HSE06 predicts that Ba3Lu4O9 (R3) has a calculated band gap of 5.0 eV. In the lab, Ba3Lu4O9 (R3) shows a band gap of 5.64 eV (powder, diffuse reflectance).
r2SCAN gives Pt4Rh2V (C2/m, #12) a formation energy of -0.3 eV per atom.
r2SCAN predicts that ZrLi2Se2S (Immm, #71) has a quadrupole coupling size (S) of 5.35 MHz and a highest NQR line (S) of 2.67 MHz.
HSE06 predicts that Pa2Pb2O7 (Cmmm, #65) has a calculated band gap of 3.2 eV.
r2SCAN predicts that Ca2PdSi3 (Fmmm) has a permittivity at 633 nm (ε1) of 6.2 and a permittivity at 633 nm (ε2) of 13.
r2SCAN predicts that AuCa2 (C2/m, #12) has a states at the Fermi level of 0.73 per eV per atom.
r2SCAN gives Zn2Ag2CaSr (P-3m1, #164) an electrons per atom (filled shells, Ag 4d) of 9.9, a band centre from the Fermi level (filled shells, Ag 4d) of -5.12 eV, an electrons per atom (filled shells, Zn 3d) of 10 and a band centre from the Fermi level (filled shells, Zn 3d) of -7.49 eV.
r2SCAN predicts that Ag3LiNa2Cl6 (C2/m, #12) has an energy above hull of 17 meV/atom, a cohesive energy of 3.03 eV/atom and a density of 3.89 g/cm³.
r2SCAN gives NiPd2S2 (Ibam) a resistivity times mean free path along worst axis of 16.6 ×10⁻¹⁶ Ω m².
r²SCAN+rVV10 predicts that ScPSe2S2 (P-1, #2) has a bulk modulus of 21 GPa.
r2SCAN predicts that AgYLa (Cmcm, #63) has an absorption of a small sphere in water (400 to 700 nm) of 23 μm²/μm³ and an absorption of a small sphere in water (700 to 1350 nm) of 6.1 μm²/μm³.
r2SCAN gives AlRh6Ti5 (Immm, #71) a mean Bader basin volume (Ti) of 9.6 Å³, a mean Bader basin volume (Rh) of 20.0 Å³ and a mean Bader basin volume (Al) of 5.8 Å³.